Tl2Cu2SiS4 (Ibam) / r2SCAN+rVV10 / net magnetic moment 0.00 μB per atom
Hg2SnCl6 (C2/m) / r2SCAN+rVV10 / density 5.08 g/cm³ / energy above competing phases 35 meV/atom / cohesive energy 2.38 eV/atom
KNi3InS2 (R-3m) / DFT-r2SCAN / density 4.49 g/cm³ / energy above competing phases 97 meV/atom / cohesive energy 3.87 eV/atom / states at Fermi level 0.13 per eV per atom
BaNi2Ge (Cmcm) / DFT-r2SCAN / width of the hyperbolic range of photon energy 0.15 eV / chroma C* 7 / lightness L* 78 / redness a* -2 / yellowness b* 6 / least plasma energy over polarisations 0.98 eV
Mg2RhSn (F-43m) / DFT-PBEsol / volume 17.3 Å³ per atom
Co2CrO6 (C2/m) / PET-OMat, Reuss's bound at 300 K (on a structure that the potential relaxed and DFT didn't) / Reuss bulk modulus at 300 K by a learned potential 144 GPa
LaRh3B (Pm-3m) / DFT-r2SCAN / phonon-limited resistivity at 300 K along the best direction in r2SCAN 23.00 μΩ cm / ratio of the highest to the lowest resistivity by direction in r2SCAN 1 / phonon-limited resistivity at 77 K by Ziman's formula in r2SCAN 4.08 μΩ cm / rise of the phonon-limited resistivity with temperature at 300 K in r2SCAN 0.361 % per K / Drude lifetime of the electrons at 300 K in r2SCAN 12.7 fs / plasma energy in r2SCAN 4.09 eV
Zr2SeS2 (C2/m) / DFT-PBEsol / net magnetic moment 0.00 μB per atom
Ba2PbI6 (Immm) / DFT-HSE06 / calculated band gap 3.27 eV
trigonal barium disilicide (P-3m1) / PBEsol, at 300 K with vibrations / volume at 300 K with vibrations by PBEsol 24.75 Å³ per atom [experiment: volume 25.20 Å³/atom (diffraction)]
TiNb10Cu (P4mm) / isotropic Eliashberg theory in PBEsol / superconducting temperature by isotropic Eliashberg theory 13.5 K
Sc2CoIn (P4/mmm) / DFT-r2SCAN / volume 19.1 Å³ per atom
K2NiF4-type rubidium tetrafluorozincate / DFT-r2SCAN (remark: without LO-TO splitting) / highest zone-center phonon frequency 372 cm⁻¹
ThCu2 (P6/mmm) / DFT-r2SCAN / density 10.36 g/cm³ / energy above competing phases -31 meV/atom / cohesive energy 4.76 eV/atom / states at Fermi level 0.61 per eV per atom
MgPtIn (F-43m) / DFT-r2SCAN / share of sunlight that a flat surface absorbs 24 % / plasmonic quality −ε1/ε2 at 633 nm 2.26 / reflectance at 633 nm 83 % / transmittance of daylight through a film 10 nm thick 42 % / contrast of the reflectance between polarisations at 633 nm 0 points / ratio of the second-greatest to the greatest of the three principal plasma energies 1
Tl2Si4O9 (P63/m) / DFT-r2SCAN / hole mass in the heaviest direction 2.01 mₑ / holes' distance to the next band at their edge 0.14 eV / electrons' least distance to the next band, among the states near their edge 0.81 eV / holes' least distance to the next band, among the states near their edge 0.06 eV / distance from the electrons' edge to the other spin's 0.00 eV / distance from the holes' edge to the other spin's 0.00 eV
YBiTe (P4/nmm) / r2SCAN+rVV10 / width of the hyperbolic range of photon energy 1.39 eV / chroma C* 9 / lightness L* 65 / redness a* 2 / yellowness b* -9 / least plasma energy over polarisations 0.90 eV
KLiHg2As2 (P-3m1) / DFT-r2SCAN / calculated band gap 0.00 eV
cubic double perovskite strontium gallium tantalate / DFT-r2SCAN / electronic permittivity by r2SCAN 4.16
K3TaSe4 (Pnma) / DFT-HSE06 / calculated least direct gap 3.05 eV
cubic strontium zirconate / r2SCAN, of the electrons alone, at long wavelengths / refractive index 2.050 / birefringence 0.000
ReBe2 (Fd-3m) / DFT-PBEsol / phonon-limited resistivity at 300 K along the best direction 11.70 μΩ cm / ratio of the highest to the lowest resistivity by direction 1.00 / phonon-limited resistivity at 77 K by Ziman's formula 1.43 μΩ cm / rise of the phonon-limited resistivity with temperature at 300 K 0.40 % per K / Drude lifetime of the electrons at 300 K 10.1 fs / plasma energy in PBEsol 6.42 eV
Ta4BC3 (Cmcm) / r2SCAN+rVV10 / volume 11.1 Å³ per atom
BaPd2SbAs (I4mm) / r2SCAN+rVV10 / formation energy -0.84 eV per atom